First-principles data

[DFT (PBEsol)] Cd2 Hg1 S3 in No. 119: V/N = 25.0 Å3/atom
[SevenNet-l3i5+D3(BJ) (machine-learned potential)] Al4TeSe2S in P3m1, +1.6% uniaxial strain along [1-100]: V/N = 26.1 Å3/atom
[DFT (PBE)] Al6 Ni6 Sc1 in No. 71: V/N = 13.2 Å3/atom
[MACE-MPA-0 (machine-learned potential)] F6 In1 K3 in No. 225: V/N = 19.6 Å3/atom [experiment: F6 In1 K3 (Fd-3): volume = 17.36 Å³/atom (diffraction)]